DFT results

Task: estimate the DFT (PBEsol) result for cubic strontium fluoride (Fm-3m).
Answer: cell volume per atom 16.1 Å³ per atom
Experimentally, it has a volume of 15.54 Å³/atom (diffraction).

Task: estimate the DFT (PBE) result for Ge3P4 (P63/m).
Answer: cell volume per atom 24.2 Å³ per atom

Q: What does rev-vdW-DF2 give for PbBrI (R3m)?
A: The cell volume per atom is 39.1 Å³ per atom.

Q: What does DFT (r2SCAN) give for ordered Cs0.75Rb0.25H (Pm-3m)?
A: The hole effective mass (harmonic mean over directions) is 0.723 m0, the polycrystalline shear modulus in the Voigt-Reuss-Hill approximation is 6.98 GPa, the Young's modulus (Voigt–Reuss–Hill average) is 17.04 GPa, the frequency of the highest optical mode at Γ in the computed cell is 527.5 cm-1, the excess enthalpy over a mechanical mixture of Fm-3m RbH and Fm-3m CsH is 8.923 meV/atom and the νH is 0.220.

Task: estimate the PBE0@PBE result for corundum-type indium oxide.
Answer: calculated minimum direct energy gap 3.169 eV
Measurements on In2O3 (cubic, Ia-3) find a band gap of 2.8 eV.

Task: estimate the r2SCAN+rVV10 result for Al2AgNi(11-20) surface (R-3m) (4.2 Å film).
Answer: workfunction 4.52 eV

Q: What does DFT (PBEsol) give for a S substitutional on O (S_{O}) (site 1 of 3) in Cu3YBa2O8 (P4/mmm) (6.25% S)?
A: The N(E) within ~0.4 eV of EF is 0.552 states/eV per atom.

Task: estimate the DFT (PBEsol) result for a two-dimensional structure of AlBP2.
Answer: average nearest-neighbor distance 1.964 Å, z_max − z_min of the atomic positions 0.000 Å, avg. distance from B to its 3 NNs 1.911 Å and avg. distance from Al to its 3 NNs 2.224 Å

Task: estimate the MACE-MPA-0 (machine-learned potential) result for Ga6P5As (C2).
Answer: bulk elastic modulus 80 GPa

Q: What does HSE06@PBE give for TlCsClI(110) surface (P4mm) (13.7 Å film)?
A: The E_vac − E_CBM is 1.72 eV.

Task: estimate the SevenNet-0 (machine-learned potential) result for Hg3ZnCd6Se2Te8 (C2).
Answer: heat of formation -0.42 eV per atom

Q: What does DFT (r2SCAN) give for a neutral vacancy on the Ti sublattice (V_{Ti}) in Co3Ti3GeSi2 (P31m) (27-atom cell)?
A: The mean outward relaxation of the nearest neighbours around the defect is -0.094 Å and the max. displacement of host atoms is 0.388 Å.

Q: What does r2SCAN+D3(BJ) give for a sheet of Janus SnSSe (P3m1) (3 layers)?
A: The calculated minimum direct energy gap is 1.321 eV.

Task: estimate the DFT (PBEsol) result for a (10-10) film of FeSe (about 10 Å thick, with Te for the outermost Se).
Answer: average nearest-neighbor distance 2.473 Å, z_max − z_min of the atomic positions 9.064 Å and substituent–host nearest-neighbor distance in the film 2.621 Å

Q: What does DFT (PBE) give for MoSi2-type CuHf2(100) surface (7.8 Å film)?
A: The workfunction is 3.49 eV.

Q: What does DFT (r2SCAN) give for CuAuSb (Pmm2)?
A: The N(E) within ~0.2 eV of EF is 0.340 states/eV per atom.

Q: What does DFT (PBEsol) give for a (110)-oriented slab of Cu (copper) (about 8 Å thick, with Ni for the outermost Cu)?
A: The degree of spin polarisation around EF is -53.80 % and the highest spin moment of any atom is 0.321 μ_B.

Q: What does BLYP give for a neutral Si-on-Co antisite in fluorite-type CoSi2 (Fm-3m) (24-atom cell, Si-rich) (remark: doubtful: it includes the strain energy of another functional's geometry)?
A: The E_f is 2.73 eV.

Q: What does DFT (PBE) give for α-cristobalite silica(001) surface (7.1 Å film)?
A: The E_vac − E_CBM is 4.55 eV.
Experiment gives SiO2 (amorphous) an electron affinity of 0.9 eV (298 K).

Q: What does r2SCAN+rVV10 give for WMo2O9 (Cmmm)?
A: The calculated electronic band gap is 0.26 eV.

Task: estimate the WC result for the (010) surface of La2ScInO6 (P21/c) (5.9 Å film).
Answer: E_vac − E_VBM 5.26 eV

Q: What does DFT (PBEsol) give for ZnMgSSe(11-20) surface (P3m1) (7.9 Å film)?
A: The surface energy γ is 0.37 J/m2.

Task: estimate the DFT (PBE) result for Ga2Cs2TeS3 (P1).
Answer: density ρ 3.632 g/cc, average nearest-neighbor distance 2.668 Å, unit cell dimension a 6.220 Å, unit-cell edge length b 7.443 Å, unit-cell parameter c 7.617 Å and avg. distance from S to its 2 NNs 2.330 Å

Q: What does DFT (PBEsol) give for ordered CdS0.5Se0.5 (R3m) (under +0.5% of biaxial strain in the (0001) plane ({111} on the underlying cubic axes))?
A: The unit cell dimension a is 4.233 Å and the unit-cell parameter c is 20.58 Å.

Q: What does DFT (r2SCAN) give for TaSiC2 (R3m)?
A: The heat of formation is -0.02 eV per atom.

Task: estimate the DFT (LDA) result for a neutral vacancy on the O sublattice (V_{O}) (site 4 of 8) in Al3GaZn2O8 (Cm) (28-atom cell).
Answer: mean outward relaxation of the nearest neighbours around the defect -0.105 Å and max. displacement of host atoms 0.350 Å

Q: What does PBE+D3(BJ) give for MoSTe (P63mc)?
A: The hole effective mass (harmonic mean over directions) is 0.902 m0.

Task: estimate the DFT (r2SCAN) result for a S substitutional on Se (S_{Se}) in NiCrSe2 (P-3m1) (1 in 18) (remark: doubtful: it includes the strain energy of another functional's geometry).
Answer: substitutional energy -0.16 eV

Task: estimate the SevenNet-0 (machine-learned potential) result for GaIn4Sb2As3 (Cm).
Answer: bulk elastic modulus 42 GPa

Q: What does DFT (PBEsol) give for a Pt substitutional on Ru (Pt_{Ru}) (site 3 of 5) in RuRe (P3m1) (6.67% Pt)?
A: The N(E) within ~0.4 eV of EF is 0.763 states/eV per atom.

Task: estimate the DFT (r2SCAN) result for Hg3S2Te (P3m1).
Answer: heat of formation -0.18 eV per atom

Q: What does r2SCAN+rVV10 give for a neutral Se vacancy (site 3 of 4) in NbWMo2Se8 (P-6m2) (36-atom cell)?
A: The mean outward relaxation of the nearest neighbours around the defect is 0.018 Å and the max. displacement of host atoms is 0.088 Å.